Simulation summary

rhombohedral intermetallic Sr₃TbHg₃Tl (No. 166); r²SCAN (remark: 4f levels left out); theoretical E_gap: 0.00 eV
defect chalcopyrite Ga₂ZnS₄; HSE; theoretical E_gap: 3.60 eV
tetragonal Al₄CO₄ (No. 82); an optimally tuned hybrid; theoretical E_gap: 5.66 eV
CaGeO₃ perovskite (No. 62); DD-r²SCANH with spin-orbit coupling; theoretical E_gap: 5.01 eV
trigonal Rb₂PtC₂ (rubidium platinum carbide) (No. 164); HSE; theoretical E_gap: 1.81 eV
rhombohedral NaAsF₆ (No. 148); HSE; theoretical E_gap: 8.29 eV
monoclinic NaClO₂ (No. 15); evGW0; theoretical E_gap: 6.50 eV
Cs3CdI5 (I4/mcm); r²SCAN+rVV10; theoretical E_gap: 3.28 eV
tetragonal intermetallic LiZr₂RhIn₂ (No. 123); r²SCAN; theoretical E_gap: 0.00 eV
CaAlSnN3 (R3m); r²SCAN; theoretical E_gap: 2.20 eV
rhombohedral BePbGeO₄ (No. 146); DD-r²SCANH with spin-orbit coupling; theoretical E_gap: 6.19 eV
AcN (P63mc); HSE; theoretical E_gap: 0.85 eV
tetragonal Li₂BaP₂ (lithium barium phosphide) (No. 139); HSE; theoretical E_gap: 0.78 eV
orthorhombic Cs₂BiH (cesium bismuth hydride) (No. 63); G0W0 with spin-orbit coupling; theoretical E_gap: 1.31 eV
hexagonal KTaSe₂ (potassium tantalum selenide) (No. 194); r²SCAN; theoretical E_gap: 0.86 eV
hexagonal Pb₆SnC₇O₂₁ (No. 173); HSE; theoretical E_gap: 4.06 eV
NaAgY2S4 (P2/m); r²SCAN; theoretical E_gap: 2.19 eV
Lu2Hf2TaAg3 (P4/nmm); r²SCAN; theoretical E_gap: 0.00 eV
cubic intermetallic CaPb₃ (No. 221); r²SCAN; theoretical E_gap: 0.00 eV [measured: band gap 0 eV (L1_2, a metal, no gap)]
monoclinic wolframite NbScO₄; GGA-PBEsol; theoretical E_gap: 3.54 eV [measured: optical gap 4.8 eV (from a fit with excitons, not a Tauc plot, at room temperature, by diffuse reflectance, on a powder)]
tetragonal Th₂SrN₂F₄ (No. 139); r²SCAN+rVV10; theoretical E_gap: 3.13 eV
WO3 (P6mm); HSE; theoretical E_gap: 3.68 eV [measured: WO3 (phase not stated): band gap 2.7 eV (indirect, approximate)]
Na2S2O8 (P-1); HSE; theoretical E_gap: 6.13 eV
rock-salt MgS (No. 225); HSE; theoretical E_gap: 3.82 eV